formula; space group; system; theory; remark; volume [Å³/atom]; experiment
CO₂; P4₂/mnm, tetragonal; -; HSE06+D3; doubtful: two programs disagree under rVV10; 15.2; CO2 (Pa-3): volume 14.82 Å³/atom (150 K, diffraction)
Na₂MnSnSe₄; I4̄, tetragonal; -1.2% uniaxial deformation along [001]; PET-OMat-S (machine-learned potential); doubtful: it relaxed to a cell whose proportions differ from the given one's by over 8%; 30.0; -